In the lab, PbO (tetragonal alpha-PbO, P4/nmm) shows a band gap of 1.9 eV (optical measurement). According to r²SCAN+rVV10, lead(II) oxide (PbO) (Aem2) has a computed electronic band gap of 2.3 eV.
At the HSE06 hybrid DFT level, K8Sr8BiV7O32 (P1) shows a computed electronic band gap of 3.8 eV.
According to DD-RSH-CAM with spin-orbit coupling, ordered Ba₀.₅Ca₀.₅H₂ (P4/nmm) has a computed electronic band gap of 3.5 eV.
According to HSE06 hybrid DFT, In4Ga2O9 (Cmcm) has a computed electronic band gap of 3.0 eV.
At the HSE06 hybrid DFT level, CuIn₂AsS₂ (I-4m2) shows a computed electronic band gap of 0.6 eV.
At the DD-r²SCANH with spin-orbit coupling level, Cs₄TaV₂PN₈ (I-42d) shows a computed electronic band gap of 2.2 eV.
According to HSE06 hybrid DFT, Lu₈Ge₃RuO₂₀ (P1) has a computed electronic band gap of 2.8 eV.
At the r2SCAN meta-GGA level, Sr₄NiOsO₈ (Cmmm) shows a computed electronic band gap of 0.0 eV.
According to HSE06 hybrid DFT, Ag₂CdSiSe₂S₂ (C2) has a computed electronic band gap of 1.7 eV.
According to r2SCAN meta-GGA, ZrGeSi (Cmcm) has a computed electronic band gap of 0.0 eV.
Experimentally, Bi2O3 (P-421c) has an optical gap of 2.27 eV (from a Tauc plot for an indirect gap, at an unstated temperature, by diffuse reflectance, on a powder). According to HSE06 hybrid DFT, Bi2O3 (P-421c) has a computed electronic band gap of 2.7 eV.
At the G0W0 with spin-orbit coupling level, Lu2ZrO5 (Cmcm) shows a computed electronic band gap of 6.1 eV.
According to DD-RSH-CAM with spin-orbit coupling, Zn₂Ni(BF₄)₂F₆ (R-3) has a computed electronic band gap of 6.8 eV.
According to r2SCAN meta-GGA, SrCu2ThS4 (C2/m) has a computed electronic band gap of 2.2 eV.
According to HSE06+D3, PtRuP₈F₂₄ (Amm2) has a computed electronic band gap of 2.6 eV.
At the HSE06 hybrid DFT level, Sr₂(O₂)(OH)₂ (C2/m) shows a computed electronic band gap of 4.7 eV.
At the r2SCAN meta-GGA level, Ca₅Pd₂Ge (I4/mcm) shows a computed electronic band gap of 0.0 eV.
According to HSE06 hybrid DFT, anhydrite (calcium sulfate) (Cmcm) has a computed electronic band gap of 8.2 eV.
At the HSE06 hybrid DFT level, Na₃ScBr₆ (P2₁/c) shows a computed electronic band gap of 4.6 eV.
According to HSE06 hybrid DFT, Mg₂NiO₃ (P4/mmm) has a computed electronic band gap of 5.0 eV.
According to HSE06 hybrid DFT, LiSr₂OsO₆ (I4/m) has a computed electronic band gap of 0.3 eV.
At the HSE06 hybrid DFT level, Ba₂TaN₃ (C2/c) shows a computed electronic band gap of 3.0 eV.
At the r²SCAN+rVV10 level, ordered PtSb₀.₅As₁.₅ (P2₁) shows a computed electronic band gap of 0.0 eV.
According to r2SCAN meta-GGA, Nb₉C₆Sb₂ (P-31m) has a computed electronic band gap of 0.0 eV.